## magnesium dibromide [P-3m1]
B3LYP results
remark: it relaxed far from the starting structure
formation energy: -1.73 eV per atom
observed: formation enthalpy = -524.26 kJ/mol (single crystal, 298 K, solution calorimetry)

## Cs2HgSn3S8 [P2_12_12_1]
r2SCANh results
formation energy: -0.76 eV per atom

## bismuth copper selenium oxide [P4/nmm]
LAK results
formation energy: -0.69 eV per atom

## spinel LiTi2O4
optB86b-vdW results
formation energy: -3.04 eV per atom

## L21 Cu2MnIn
r2SCAN0 results
formation energy: -0.15 eV per atom

## sodium magnesium trifluoride [Pnma]
optB86b-vdW results
formation energy: -3.39 eV per atom
observed: formation enthalpy = -1716 kJ/mol (298 K)

## iron(III) selenite [P6_3/m]
revTPSS results
formation energy: -0.89 eV per atom
observed: Fe2(SeO3)3 (phase not stated): formation enthalpy = -1706.2 kJ/mol (298 K)

## C15 LuRh2 [Fd-3m]
DFT (PBEsol) results
formation energy: -0.72 eV per atom

## full-Heusler Ni2HfSn
DFT (r2SCAN) results
formation energy: -0.48 eV per atom

## lorandite (TlAsS2)
B3LYP results
remark: it relaxed far from the starting structure
formation energy: -0.34 eV per atom

## CrF3 [R-3c]
rVV10 results
formation energy: -2.80 eV per atom
observed: formation enthalpy = -1173 kJ/mol (298 K)

## strontium acetylide-I
DFT-LDA results
formation energy: 0.11 eV per atom
observed: formation enthalpy = -18 kcal/mol (298 K)

## Tl4Nb2S11 [P-1]
hybrid DFT (HSE06) results
formation energy: -0.63 eV per atom

## BaCu2GeS4 [P3121]
DFT (PBE) results
formation energy: -0.83 eV per atom

## Ag2Nb(S2)(P2S6) [Pnma]
optB86b-vdW results
formation energy: -0.41 eV per atom

## Na3AlF6 [P21/c]
BEEF-vdW results
formation energy: -3.26 eV per atom
observed: formation enthalpy = -3309.5 kJ/mol, or -3.4301 eV/atom (α, 298 K)